Formula & Symmetry & System & measured & Method & Remark & Result \\
\hline
Ga3Al3P2Sb4 & Cm & - & - & PET-OMAD-S (machine-learned potential) & - & θD^el 289.4 K \\
PtCo4Ni3 & Pmm2 & -2% biaxial strain in the (010) plane & - & PBEsol & - & net spin moment 1.11 μ_B/atom \\
Ni2In & Cmcm & - & - & r²SCAN-L & - & average DOS within approximately ±0.2 eV of the Fermi level 0.716 states/eV per atom \\
Au2PSe & R-3m & - & - & HSE12s & - & average DOS within approximately ±0.2 eV of the Fermi level 0.376 states/eV per atom; mean carrier speed at the Fermi energy 8.606 10⁵ m/s \\
C4Cl3CoO4Ge & R3 & at 2 GPa & - & rev-vdW-DF2 & doubtful & directionally averaged hole effective mass (harmonic mean) 5.846 m0 \\
ZnRh2Se4 & C2/m & - & - & PBEsol & - & ΔHf -0.41 eV per atom \\
Si3CGe2 & P-4m2 & - & - & LDA & - & average DOS within approximately ±0.4 eV of the Fermi level 0.094 states/eV per atom \\
hexagonal Mn5Ge3 & P63/mcm & - & ordered moment = 2.6 μB (hexagonal D8_8 Mn5Si3-type, for Mn, magnetometry) & r2SCAN & - & average DOS within approximately ±0.4 eV of the Fermi level 0.411 states/eV per atom; spin polarization near the Fermi level -22.04 %; highest spin moment of any atom 3.377 Bohr magnetons \\
Dy3Li3Si2Ge & P-62m & - & - & MACE-MPA-0 (machine-learned potential) & - & lowest Γ-point phonon frequency excluding acoustic modes (imaginary reported as negative) 70.24 cm⁻¹ \\
NaSnBi & P63mc & on the lattice of NaSnSb & - & HSE06 & - & computed band gap 0.00 eV \\
Nb2MoSe4Te2 & P3m1 & - & - & r²SCAN+rVV10 & - & ΔHf -0.75 eV per atom \\
Cd8Al & I4/mmm & - & - & PET-OMat-S (machine-learned potential) & without LO-TO splitting & highest Γ-point phonon frequency 133 cm⁻¹ \\
Hf4Al3 & P6/mmm & +1.5% biaxial strain in the (0001) plane & - & PBEsol & - & computed band gap 0.00 eV \\
CsNpAgS3 & Cmcm & +1.2% biaxial strain in the (001) plane & - & PET-OMat-S (machine-learned potential) & - & energy relative to the unstrained structure 1.607 meV per atom; average in-plane normal stress (+ tensile, − compressive) 0.740 GPa \\
La2Ir3AlSi4 & P-4m2 & at 1.5 GPa & - & PET-OMat-S (machine-learned potential) & - & mean atomic volume 17.9 Å³ per atom \\
ReW3S4Se4 & Imm2 & - & - & LDA & doubtful: it includes the strain energy of another functional's geometry & ΔHf -0.69 eV per atom \\
Y3Cd4Al2 & C2/m & - & - & PBEsol & without LO-TO splitting & highest Γ-point phonon frequency 272 cm⁻¹ \\
NiZrGeAs & P4/nmm & +2.25% shear strain between [110] and [001] & - & LDA & - & net spin moment 0.00 μ_B/atom \\
ScAg2O4 & I41/a & +2% biaxial strain in the (001) plane & - & r2SCAN & - & out-of-plane strain normal to (001) -1.616 % \\
La3MnSb5 & P63/mcm & - & - & PET-OMat-S (machine-learned potential) & - & modulus of rigidity (Hill average) 17.15 GPa; VRH-averaged elastic modulus E 45.65 GPa; c11 75.32 GPa; c12 46.01 GPa; c13 21.66 GPa; c33 78.13 GPa \\
La4Bi3Te & Fmmm & - & - & LDA & - & average DOS within approximately ±0.4 eV of the Fermi level 0.321 states/eV per atom \\
CoPt3Al12 & P4/mmm & - & - & PBEsol+DMFT & - & largest persistent d-electron local moment in the paramagnet 0.186 Bohr magnetons; highest instantaneous on-site magnetic moment of the d electrons 1.378 Bohr magnetons; quasiparticle mass enhancement 1.071 \\
Sc8Ge4S & R-3m & at 5 GPa & - & MACE-MPA-0 (machine-learned potential) & - & mean atomic volume 19.8 Å³ per atom \\
SnBi2PbO6 & R3 & - & - & MACE-MPA-0 (machine-learned potential) & - & bulk modulus K 63 GPa \\
V3CrAl2C2 & P3m1 & - & - & PET-OMat-S (machine-learned potential) & - & lowest Γ-point phonon frequency excluding acoustic modes (imaginary reported as negative) 101.2 cm⁻¹ \\
calcite-type GaBO3 & R-3c & - & - & RS-DDH & - & computed minimum direct band gap 7.171 eV; median energy of optical transitions 14.82 eV \\
MgGa2O4 & Pnma & +1.12% shear strain between [100] and [010] & - & r2SCAN & - & computed band gap 3.79 eV \\
Sc5GaN6 & C2/m & +3% biaxial strain in the (001) plane, other dimensions held & - & MS1 & doubtful & effective mass of electrons 0.35 m0 \\
La2Au3Sn6 & I4mm & - & - & r2SCAN & - & crystal density 9.191 g cm⁻³; mean nearest-neighbour (NN) spacing 2.881 Å; lattice parameter a 4.584 Å; unit-cell parameter c 27.18 Å; d_avg (Au site to first-shell neighbours) 2.769 Å \\
ordered Al0.25Ga0.75SBr & Cm & - & - & rVV10 & without LO-TO splitting & highest Γ-point phonon frequency 431 cm⁻¹ \\
GaAl3P2Sb2 & Cm & +3% biaxial strain in the (001) plane, other dimensions held & - & HSE06 & - & computed band gap 0.75 eV \\
Mn2Fe4CoNi5 & Pmm2 & - & - & HSE06 & - & net spin moment 2.01 μ_B/atom \\